Calculated properties

We ran PBE on SnO2 (P6_222) and found that its energy relative to the Fd-3m phase is -49.39 meV per atom. When MnAg3 (Pmm2) is calculated with PET-OMat-S (machine-learned potential), the B_0 is 86 GPa. When Au3InGa2C3 (P-62m) is calculated with PBE (remark: doubtful), the DOS near E_F (about ±0.2 eV) is 0.155 states/eV per atom. When NiTeSe (P3m1) (under uniaxial strain of +1% in the [0001] direction) is calculated with PBE, the DOS near E_F (about ±0.2 eV) is 0.522 states/eV per atom, the average electron speed at the Fermi level is 4.983 10⁵ m/s, the strain energy E_s is 0.393 meV per atom and the applied uniaxial stress (σ > 0 for tension) is 0.582 GPa. We ran PBEsol on HfZrO4 (Cmmm) (under uniaxial strain of +3% in the [100] direction) and found that its volume per atom is 12.8 A^3/atom. When LiZnN (F-43m) is measured, the band gap is 1.98 eV (photoacoustic spectroscopy). When LiZnN (F-43m) is calculated with HSE06, the calculated electronic band gap is 2.17 eV. When GaIn2As3 (Cmcm) is calculated with LAK, the DOS near E_F (about ±0.4 eV) is 0.424 states/eV per atom. We ran PBE on SiSn (P-3m1) (remark: without LO-TO splitting) and found that its top zone-centre optical mode is 368 cm^-1. When CaLa2NbO6 (P21/c) is calculated with PBE, the volume per atom is 14.5 A^3/atom. When CdZn2Se3 (P3m1) is calculated with HSE06@PBE, the calculated electronic band gap is 1.84 eV. When AgZnFeF6 (P321) is calculated with r2SCAN, the net spin moment is 0.18 μ_B/atom. We ran LDA on Be2BiI (P3m1) and found that its softest optical mode frequency at q = 0 (negative if unstable) is 37.27 cm^-1. When TiSiO4 (I-4) (-0.5% biaxial strain in the (110) plane) is calculated with PBE, the strain along the (110) plane normal is 0.738 %. We ran PBE+D3 on HgZnSnS4 (I-4) (-1.5% uniaxial strain along [110]) and found that its calculated electronic band gap is 1.44 eV. We ran TPSS on HfTi2N3 (I4/mmm) and found that its DOS near E_F (about ±0.2 eV) is 0.359 states/eV per atom. We ran PBE on Ni9Ga3C (P4/mmm) (biaxial ε_∥ = +0.75%, (001) plane) (remark: doubtful: the average over energy may be far from the value at the Fermi level itself, and can even change the other way) and found that its DOS near E_F (about ±0.4 eV) is 0.693 states/eV per atom. We ran LDA on Ti3W3Al2C4 (P-3m1) (remark: doubtful: it includes the strain energy of another functional's geometry) and found that its formation energy from the elements is -0.54 eV/atom. When TaTi3Si8 (Pmm2) is calculated with PBEsol, the volume per atom is 14.1 A^3/atom. When Co3PdB2 (Fmm2) (under uniaxial strain of -1.5% in the [001] direction) is calculated with PBEsol, the cell parameter a is 4.345 Å, the lattice parameter b is 7.228 Å, the c-axis length is 7.002 Å, the theoretical density is 9.209 g/cm^3, the nearest-neighbor distance averaged over all atoms is 2.138 Å and the d_min(Co–first shell) is 2.115 Å. When GaAl2P2Sb (Imm2) is calculated with PBE+D3(BJ), the calculated direct gap E_g,dir is 0.763 eV. When AgInBi (Imm2) (+1% uniaxial strain along [010]) is calculated with r2SCAN, the cell parameter a is 3.192 Å, the lattice parameter b is 4.410 Å, the c-axis length is 10.72 Å, the theoretical density is 9.497 g/cm^3, the nearest-neighbor distance averaged over all atoms is 3.123 Å and the d_min(Bi–first shell) is 3.192 Å. We ran PET-OMat-S (machine-learned potential) on HfSiC2 (Pm) and found that its volume per atom is 11.8 A^3/atom. In the lab, LaAlO3 (R-3c) shows a band gap of 5.6 eV (single crystal, optical measurement). When LaAlO3 (P3m1) is calculated with PBE0@PBE, the calculated direct gap E_g,dir is 4.748 eV. When TaVC2 (P4/mmm) is calculated with r2SCAN, the c13 is 127.9 GPa, the c33 is 709.2 GPa, the c44 is 195.8 GPa, the Poisson's ratio (Voigt–Reuss–Hill average) is 0.215, the longitudinal acoustic velocity (polycrystalline average) is 7.748 km s⁻¹ and the polycrystalline transverse sound velocity is 4.667 km s⁻¹. When Y (Im-3m) (at 6 GPa) is calculated with AM05+SOC, the DOS near E_F (about ±0.2 eV) is 2.247 states/eV per atom and the average electron speed at the Fermi level is 2.936 10⁵ m/s. We ran PET-OMat-S (machine-learned potential) on HfTaC2 (P-4m2) and found that its volume per atom is 15.0 A^3/atom. We ran LDA on SnHfO3 (R-3) (biaxial ε_∥ = -3%, (0001) plane) and found that its electron effective mass m* is 0.96 mₑ. When CoPt2Al (R3m) (using the CoPt2Ni cell parameters) is calculated with PBEsol, the DOS near E_F (about ±0.2 eV) is 0.943 states/eV per atom, the average electron speed at the Fermi level is 3.177 10⁵ m/s, the spin polarization P close to the Fermi level is -40.75 %, the max. atomic spin moment m_s is 1.024 μB, the Drude plasma energy ħω_p averaged over directions is 5.656 eV and the intraband plasma energy for polarisation parallel to the basal plane is 6.420 eV. We ran r2SCAN on Rb2KAsF6 (Fm-3m) (+2.25% shear strain between [001] and [110]) (remark: doubtful) and found that its electron effective mass m* is 1.28 mₑ. We ran r2SCAN on TaMnIrAl (F-43m) and found that its calculated direct gap E_g,dir is 0.621 eV. In experiments on unstrained Al0.25Ga0.25In0.5P (alloy, F-43m), the band gap is 2.25 eV (disordered alloy, at direct-indirect crossover composition). When In2GaAlP4 (P-4m2) (biaxial ε_∥ = +1%, (001) plane) is calculated with HSE06@PBE, the calculated electronic band gap is 2.00 eV. We ran rev-vdW-DF2 on Sn2SiC (R3m) and found that its DOS near E_F (about ±0.2 eV) is 0.408 states/eV per atom and its average electron speed at the Fermi level is 6.941 10⁵ m/s.